Computed values

Task: estimate the PBEsol result for Tl2CdHfSe4 (I-42m).
Answer: volume 27.0 Å³ per atom

Task: estimate the PBE result for Ta2IrB3 (Cmcm).
Answer: volume 10.9 Å³ per atom

Task: estimate the r2SCAN result for CeCo2Ni2Si (Cmmm).
Answer: volume 13.3 Å³ per atom

Task: estimate the HSEsol result for TlYS2 (R-3m).
Answer: volume 25.3 Å³ per atom

Q: What does r²SCAN+rVV10 give for Cs2MoTc2As3 (Amm2)?
A: The volume is 27.0 Å³ per atom.

Q: What does r2SCAN give for GdMg5Ag4 (C2/m)?
A: The volume is 20.2 Å³ per atom.

Q: What does r2SCAN give for FeIr4Al3 (I41/amd)?
A: The volume is 13.5 Å³ per atom.

Task: estimate the r2SCAN result for LiMgAlH6 (P-421m).
Answer: volume 9.0 Å³ per atom

Task: estimate the PBE result for K2TiBr6 (Fm-3m).
Answer: volume 33.3 Å³ per atom

Task: estimate the r2SCAN result for KBa2FeO3 (P4mm).
Answer: volume 20.5 Å³ per atom

In the lab, CrF4 (C2/c) shows a volume of 12.42 Å³/atom (diffraction).
Task: estimate the r²SCAN+U result for chromium(IV) fluoride (I41).
Answer: volume 14.0 Å³ per atom

Task: estimate the r²SCAN+rVV10 result for Cs3TeBr (Cmcm).
Answer: volume 53.2 Å³ per atom

Q: What does PBE give for Bi5Br9F6 (P3)?
A: The volume is 28.0 Å³ per atom.

Task: estimate the r²SCAN+rVV10 result for CsNa2BSe3 (Pmmn).
Answer: volume 28.1 Å³ per atom

Q: What does PBE give for ordered LiMg0.5Zn0.5 (F-43m)?
A: The volume is 17.5 Å³ per atom.

In experiments on SrGaO(BO3) (Pccn), the volume is 14.18 Å³/atom (diffraction).
Q: What does HSE06 give for SrGaO(BO3) (R3)?
A: The volume is 11.9 Å³ per atom.

As measured, K2AuP (Cmcm) has a volume of 27.90 Å³/atom (diffraction).
Q: What does r²SCAN+rVV10 give for K2AuP (Cmcm)?
A: The volume is 27.2 Å³ per atom.

Q: What does PBE give for KNa2BN2 (I4/mmm)?
A: The volume is 15.7 Å³ per atom.

In the lab, FeTe2 (Pnnm) shows a volume of 21.44 Å³/atom (diffraction).
Q: What does r2SCAN give for iron ditelluride (Pa-3)?
A: The volume is 24.7 Å³ per atom.

Task: estimate the r2SCAN result for tricopper silicide (Pm-3m).
Answer: volume 11.6 Å³ per atom

Q: What does r2SCAN give for NaGdSiS4 (P21/c)?
A: The volume is 23.2 Å³ per atom.

As measured, Fe12As5 (R3) has a volume of 12.74 Å³/atom (diffraction).
Task: estimate the r2SCAN result for Fe12As5 (R32).
Answer: volume 13.0 Å³ per atom

Q: What does PBE give for platinic oxide (P-3m1) (spin polarization neglected)?
A: The volume is 14.7 Å³ per atom.

Task: estimate the r2SCAN result for SrPdZn (Pnma).
Answer: volume 22.2 Å³ per atom